First-principles data

- BaAl2ZrO6 [R32], at 4 GPa: HSE06@PBE calculated band gap 5.0 eV
- KYTiTaO6 [#99]: PBE+D3(BJ) density of states within about 0.2 eV of the Fermi level 0.281 states/eV per atom
- TaCdSe2 [#187]: DFT (PBE) lowest optical phonon at the zone centre (negative if imaginary) 19.79 cm⁻¹
- Pb2FeH6 [#225]: DFT (PBE) lattice constant a 7.406 Å, density 7.788 g/cm³, mean distance to the nearest neighbour 1.839 Å
- Al4N3As [Pmm2]: DFT (PBEsol) (remark: doubtful: it includes the strain energy of another functional's geometry) energy of formation -1.0 eV/atom
- Y2Zr3Al3 [Amm2], +2% biaxial strain in the (010) plane: DFT (PBE) lattice constant a 5.107 Å, lattice constant b 6.357 Å, lattice constant c 11.29 Å, density 4.824 g/cm³, mean distance to the nearest neighbour 3.000 Å, shortest distance from Al to its first shell of neighbours 2.943 Å
- ScPb2TaO6 [#123], initially P4/mmm: r2SCAN meta-GGA lattice constant a 4.056 Å, lattice constant c 8.197 Å, density 9.065 g/cm³, mean distance to the nearest neighbour 2.145 Å, shortest distance from Pb to another atom 2.713 Å
- TaV4WC6 [#174]: PET-OMat-S (machine-learned potential) volume 10 Å³/atom
- MnFe3 [C2/m], +1.5% uniaxial strain along [100]: DFT-LDA density of states within about 0.2 eV of the Fermi level 1.643 states/eV per atom, mean Fermi velocity 2.938 10⁵ m/s, energy relative to the unstrained cell 3.809 meV/atom, uniaxial stress, positive in tension 8.348 GPa
- Li2GaAlO4 [#12], (010)-plane biaxial strain: +3%, cell clamped out of plane: DFT (PBE) hole mass (harmonic mean over directions) 1.162 m_e
- CaAl2Si2 [#164]: DFT (PBE) volume 21 Å³/atom; vs experimental value: volume 21.11 Å³/atom (diffraction)
- CuInSSe [#25], -2.25% [100] uniaxial strain: DFT (PBEsol) lattice constant a 3.902 Å, lattice constant b 4.006 Å, lattice constant c 5.691 Å, density 5.401 g/cm³, mean distance to the nearest neighbour 2.365 Å, shortest distance from Se to its first shell of neighbours 2.410 Å
- Al2PCl [#31]: HSE06@PBE calculated band gap 1.2 eV
- TlCl (thallium chloride) [#225]: DFT (PBEsol) calculated band gap 2.1 eV; vs experimental value: TlCl (Pm-3m): band gap 3.22 eV (indirect)
- HfZr2VS8 [#38]: DFT (PBEsol) energy of formation -1.3 eV/atom
- NiCdSb3 [#107]: PET-OMat-S (machine-learned potential) (remark: doubtful: it includes the strain energy of another functional's geometry) energy of formation 0.2 eV/atom